Calculated properties

When NiAsTe [Pmn21] (on the lattice of NiAsSe) is calculated with TM, the average DOS within approximately ±0.2 eV of the Fermi level is 0.467 states/eV per atom.
We ran PBEsol on SnCu3 [I4/mmm, tetragonal] (using the Cu3Ge cell parameters) (remark: doubtful: two programs disagree under PBEsol) and found that its (ρλ)_c is 8.812 10⁻¹⁶ Ω m².
When W2CrSe4Te2 [P3m1] (-2.4% uniaxial strain along [0001]) is calculated with rVV10 (remark: not the ground state; doubtful; without LO-TO splitting), the highest optical phonon frequency at Γ is 327 1/cm.
We ran r2SCAN+SOC on HfNbCSn [P-6m2] and found that its E_f is -0.7 eV per atom.
When layered perovskite ZnK2F4 is calculated with HSE06, the calculated band gap is 6.7 eV.
When GaCoTi2 [F-43m, cubic] is calculated with SevenNet-l3i5 (machine-learned potential), the cell volume per atom is 14 Å^3/atom.
We ran r2SCAN+D3(BJ) on Al2In3P3As2 [R3m, rhombohedral] and found that its calculated min. direct gap is 1.214 eV.
When BeLiP [F-43m, cubic] is calculated with PBEsol on HSE06 bands with spin–orbit coupling, the isotropically averaged electron mobility μe at 300 K is 317.9 cm²/Vs and the μp at 300 K (isotropic average) is 154.5 cm²/Vs.
We ran PBEsol on TiCu3S2Te2 [Cmm2, orthorhombic] and found that its average DOS within approximately ±0.2 eV of the Fermi level is 0.521 states/eV per atom, its Hill shear modulus is 19.21 GPa, its VRH-averaged elastic modulus E is 48.98 GPa, its Poisson's ratio (Hill) is 0.275, its longitudinal wave speed cL in a polycrystal is 3.398 km s⁻¹ and its transverse elastic wave velocity in the polycrystal is 1.893 km s⁻¹.
We ran PBEsol on CsNCO [R3m, rhombohedral] and found that its E_f is -1.0 eV per atom.
When AgYSSe [R-3m, rhombohedral] is calculated with PBEsol, the static dielectric constant κ is 20.
When In4Al2AsBi5 [P3m1, trigonal] is calculated with SCAN, the E_f is -0.1 eV per atom.
We ran PET-MAD-S 1.6+D3(BJ) (machine-learned potential) on Al4InAs4Sb [Imm2, orthorhombic] and found that its Hill shear modulus is 33.80 GPa, its VRH-averaged elastic modulus E is 86.09 GPa, its Poisson's ratio (Hill) is 0.274, its Vickers hardness (empirical model) is 5.104 GPa, its longitudinal wave speed cL in a polycrystal is 5.018 km s⁻¹ and its transverse elastic wave velocity in the polycrystal is 2.802 km s⁻¹.
We ran sX-LDA on YLaO3 [P3m1, trigonal] (biaxially strained by -2.25% in the (0001) plane) and found that its calculated band gap is 5.4 eV.
When PtAg8 [I4/mmm] is calculated with MACE-MPA-0 (machine-learned potential), the cell volume per atom is 18 Å^3/atom.
We ran CHGNet 0.3.0 (machine-learned potential) on PtMnO3 [R-3, rhombohedral] and found that its Hill shear modulus is 31.96 GPa, its VRH-averaged elastic modulus E is 87.59 GPa, its Poisson's ratio (Hill) is 0.370, its longitudinal wave speed cL in a polycrystal is 4.325 km s⁻¹, its transverse elastic wave velocity in the polycrystal is 1.964 km s⁻¹ and its θD from elastic constants is 288.4 K.
We ran mBJ on open-framework Si (Si24) [Cmcm, orthorhombic] (biaxially strained by +1% in the (010) plane) and found that its calculated band gap is 1.2 eV. In experiments on unstrained Si (Cmcm), the band gap is 1.29 eV (powder, optical absorption edge).
We ran HSE06 on CaNiC2 [Amm2] (remark: doubtful) and found that its calculated band gap is 0.5 eV.
When SrBa2Cl6 [P-62m, hexagonal] is calculated with HSE06, the calculated min. direct gap is 5.743 eV.
When ScIrCo4 [F-43m] is calculated with SevenNet-l3i5 (machine-learned potential), the E_f is -0.2 eV per atom.
When Na2LiAlI4 [I4/mmm] is calculated with r2SCAN (remark: without LO-TO splitting), the highest optical phonon frequency at Γ is 199 1/cm.
When W2Si3C5 [R3m] is calculated with r2SCAN, the cell volume per atom is 11 Å^3/atom.
When V4Cr2N3 [C2] is calculated with PET-OMat-S (machine-learned potential) (remark: without LO-TO splitting), the highest optical phonon frequency at Γ is 681 1/cm.
We ran AM05 on YNaS2 [R3m, rhombohedral] (remark: doubtful: it includes the strain energy of another functional's geometry) and found that its E_f is -1.8 eV per atom.